Computed values

Q: What does r2SCAN meta-GGA give for a (100)-oriented surface of monoclinic Ca(IO3)2·H2O (P21/c)?
A: The surface energy γ is 0.31 J/m2.

Task: estimate the r2SCAN+rVV10 result for tetragonal Mg4Sn2Sr (P42/mnm).
Answer: ρ_calc 3.85 g/cm^3, ΔE vs. competing phases 17 meV/atom, cohesive energy 2.70 eV per atom and DOS at the Fermi level 0.38 per eV per atom

Q: What does r2SCAN meta-GGA give for η2-CuAl (C2/m)?
A: The electrical resistivity of a square nanowire 8 nm wide at 300 K (r2SCAN) is 17.2 uOhm cm.

Task: estimate the r2SCAN+rVV10 result for cubic Cl3La3Zn (I4132).
Answer: V/N 29.8 Å3/atom

Task: estimate the G0W0@r2SCAN result for monoclinic C3Hf4 (C2/m) (start: r²SCAN).
Answer: G0W0 quasiparticle lifetime of electrons 2 eV above the Fermi level 6.7 fs, λ_IMFP of electrons at an energy of 2 eV (G0W0) 3.3 nm, G0W0 hole lifetime at 2 eV 8.2 fs, inelastic scattering length of holes at 2 eV in the G0W0 approximation 1.9 nm and λ_IMFP of electrons at an energy of 5 eV (G0W0) 1.0 nm

Task: estimate the r2SCAN, for one domain at 0 K result for tetragonal Ag2GeMnS4 (I-4).
Answer: magnitude of the longitudinal piezoelectric coefficient d_33 along c 0.0 pC/N

Task: estimate the r2SCAN meta-GGA result for Ta4MoFe (P4/mmm).
Answer: B_0 219 GPa

Task: estimate the r2SCAN meta-GGA result for InAlTe3 (Cc) (remark: without LO-TO splitting).
Answer: top zone-centre optical mode 345 cm⁻¹

Q: What does HSE06 hybrid DFT give for trigonal As2Ca4O9 (P-3c1)?
A: The lattice thermal conductivity along the a axis at 300 K from the Boltzmann transport equation with HSE06 is 2.41 W/m-K, the lattice thermal conductivity along the b axis at 300 K from the Boltzmann transport equation with HSE06 is 2.41 W/m-K, the c-axis lattice thermal conductivity at 300 K from the Boltzmann transport equation with HSE06 is 2.69 W/m-K, the Λ_50 at 300 K (phonon BTE, HSE06) is 15.6 nm, the average isotopically pure lattice thermal conductivity at 300 K (BTE, HSE06) is 2.53 W/m-K and the Γ_4ph/Γ_total of heat-carrying modes (300 K, BTE, HSE06) is 9.1 %.

Q: What does HSE06 hybrid DFT give for orthorhombic O8V2Zn3 (Cmce)?
A: The theoretical minimum vertical gap between the valence and conduction bands is 4.60 eV, the ρ_calc is 4.86 g/cm^3 and the ΔE vs. competing phases is 29 meV/atom.
As measured, it has a band gap of 2.96 eV (powder, UV-vis absorption edge with integrating sphere) and a density of 5000 kg/m³.

Q: What does r2SCAN+rVV10 give for orthorhombic Sn2Te3Tl (Immm)?
A: The V/N is 31.8 Å3/atom.

Task: estimate the r2SCAN meta-GGA result for the (0001) surface of Cd2Ti3O8 (P63mc) (remark: may be polar).
Answer: surface energy γ 0.95 J/m2

Q: What does r2SCAN meta-GGA give for rhombohedral NiO2Pt (R-3m)?
A: The theoretical bandgap is 0.00 eV.

Q: What does r2SCAN meta-GGA give for orthorhombic PV2 (Pnma)?
A: The electrical resistivity of a square nanowire 8 nm wide at 300 K (r2SCAN, with any SOC correction) is 50.8 uOhm cm, the r2SCAN Drude scattering time τ of electrons at 300 K, including any SOC correction is 7.7 fs, the phonon-limited resistivity at 77 K from the Ziman formula (r2SCAN, including any spin-orbit correction) is 4.94 uOhm cm, the ω_p (r2SCAN + SOC correction, if any) is 3.67 eV, the phonon-limited TCR at 300 K (r2SCAN, including any SOC correction) is 0.392 % per K and the resistivity anisotropy ρ_max/ρ_min (r2SCAN, with any spin-orbit correction) is 1.36.

Q: What does r2SCAN meta-GGA give for a (010)-oriented surface of orthorhombic AgNOSn (Pmc21)?
A: The surface energy γ is 0.84 J/m2.

Task: estimate the r2SCAN meta-GGA result for monoclinic CaFeO6Te (C2).
Answer: MFP below which phonons contribute 50% of κ_lat at 300 K (r²SCAN, BTE) 27.5 nm and 4-phonon to total scattering rate ratio for heat-carrying modes (phonon BTE, r2SCAN, 300 K) 3.6 %

Task: estimate the phonons at Γ and the response to a field (r2SCAN) result for orthorhombic AlLiSe2 (Pna21).
Answer: low-frequency dielectric constant used as input to AMSET 6.9 and effective phonon energy for polar optical scattering 48 meV

Task: estimate the r2SCAN+rVV10 result for Sc4Se3S2 (C2/m).
Answer: B_0 69 GPa

Task: estimate the r2SCAN meta-GGA result for ThTi2O6 (C2/m).
Answer: shear modulus 69 GPa and elastic modulus 182 GPa

Q: What does r2SCAN meta-GGA give for orthorhombic Ca3CdO4 (Pmmn)?
A: The V/N is 16.1 Å3/atom.

Q: What does r2SCAN meta-GGA give for orthorhombic MoV (Cmmm)?
A: The V/N is 14.4 Å3/atom.

Task: estimate the r2SCAN meta-GGA result for tetragonal Li4O5Os (I4/m).
Answer: theoretical bandgap 0.51 eV

Q: What does HSE06 hybrid DFT give for NbRuSb half-Heusler?
A: The ΔH_f is -0.66 eV per atom.

Task: estimate the Meep, on r2SCAN+U with the gap of HSE06 result for O'3-NaNiO2 (C2/m).
Answer: extinction ratio of the wire-grid polariser at a wavelength of 365 nm 2.7 dB and WGP transmittance at 365 nm 91 %